Simulation summary

compound, symmetry, system, method, remark, result, experiment
tetragonal BaSr₂Bi₂O₆, I4/mmm, -, HSE06, -, calculated band gap 1.22 eV, -
hexagonal VPt₃, P6₃/mmc, -, LDA, doubtful: it includes the strain energy of another functional's geometry, E − E(Pm3̄m) -58.13 meV atom⁻¹, -
tetragonal CClN, I4mm, -, DSH, -, calculated direct band gap 9.945 eV, -
monoclinic Pb₂LaTaO₆, C2/m, -, r2SCAN, -, atomic volume 15.6 Å3/atom, -
Au2AlFeO4, R-3m, -, PET-OMat-S (machine-learned potential), -, atomic volume 11.7 Å3/atom, -
TlAlPAs, I41md, -, r2SCAN, -, R(589 nm) 57.40 %; RI at 589 nm 3.050; optical extinction coefficient at a wavelength of 589 nm 3.498; RI at 193 nm 1.350; optical extinction coefficient at a wavelength of 193 nm 2.267, -
trigonal CsHgAlF₆, P312, -, PBEsol, doubtful: two programs disagree under PBEsol, hole conductivity effective mass (directional harmonic mean) 6.429 mₑ, -
rhombohedral Co₄ZnSi₃, R3, "-2.4% biaxial strain in the (0001) plane, other dimensions held", SevenNet-l3i5 (machine-learned potential), -, strain-induced change in total energy 19.97 meV atom⁻¹; average in-plane stress (σ_xx + σ_yy)/2 (tensile > 0) -12.48 GPa, -
tetragonal ordered Pd₄Se₀.₅S₀.₅, P4̄, -, SevenNet-l3i5 (machine-learned potential), -, atomic volume 15.8 Å3/atom, -
trigonal HgS, P3m1, -, r2SCAN, -, density ρ 7.378 g/cm³; average distance from each atom to its closest neighbor 2.571 Å; cell parameter a 4.200 Å; unit-cell parameter c 68.57 Å; Hg-site bond length averaged over the 4 nearest neighbours 2.572 Å, "HgS (trigonal, red, P3121): density = 8.1 g/cm³ (293 K)"
B2 CoFe, Pm3̄m, +3% biaxial strain in the (110) plane, PET-OMat-S (machine-learned potential), -, atomic volume 11.9 Å3/atom, unstrained CoFe (Pm-3m): volume = 11.66 Å³/atom (diffraction)
TlMgBiI6, P312, -, PBEsol, -, VRH shear modulus G 5.56 GPa; E_VRH 14.85 GPa; elastic stiffness coefficient c11 28.09 GPa; elastic stiffness coefficient c12 15.57 GPa; elastic stiffness coefficient c13 11.07 GPa, -
tetragonal NS₂, P4₂nm, at 4 GPa, r2SCAN+D3(BJ), -, atomic volume 16.5 Å3/atom, -
monoclinic Sc₄FeSeS₂, P2/m, -, SevenNet-l3i5 (machine-learned potential), -, compression modulus 79 GPa, -
Ca3V2O8, C2, on the lattice of Sr3V2O8, r2SCAN, -, calculated band gap 3.88 eV, "unstrained Ca3V2O8 (R3c): optical gap = 3.5 eV (fundamental absorption boundary, optical absorption)"
YZnSn, P63/mmc, -, TM, doubtful: it includes the strain energy of another functional's geometry, heat of formation -0.68 eV atom⁻¹, -
Y2TiIr3, P4/mmm, -, LAK, -, N(E) within ~0.2 eV of E_F 0.452 states/eV per atom, -
tetragonal Ta₄VCo₅, P4/mmm, -, BEEF-vdW, doubtful, net magnetization 0.00 μ_B/atom, -
monoclinic C₆H₈N₂O₂, P2₁/c, at 2 GPa, OFR2, -, effective mass of electrons 2.38 mₑ, -
orthorhombic SO₂, Aea2, at 1.5 GPa, LDA, -, effective mass of electrons 1.49 mₑ, -
orthorhombic Sb₂Se₃, -, -, r2SCAN+D3(BJ), -, calculated direct band gap 1.117 eV, "smallest direct gap = 1.17 eV (orthorhombic, 298 K)"
TiV3Si2C6, P3m1, -, MACE-MPA-0 (machine-learned potential), -, min. optical phonon freq. at Γ (imag. as negative) 72.19 cm⁻¹, -
Cd5Mg2Se2Te5, R3m, -, r2SCAN, -, heat of formation -0.76 eV atom⁻¹, -
tetragonal Ru₂NiSnSi₂, P4/mmm, -, SevenNet-l3i5 (machine-learned potential), doubtful: it relaxed to a cell whose proportions differ from the given one's by over 8%, elastic stiffness coefficient c11 299.5 GPa; elastic stiffness coefficient c12 153.6 GPa; elastic stiffness coefficient c13 132.3 GPa; elastic stiffness coefficient c33 251.1 GPa; elastic stiffness coefficient c44 -59.31 GPa, -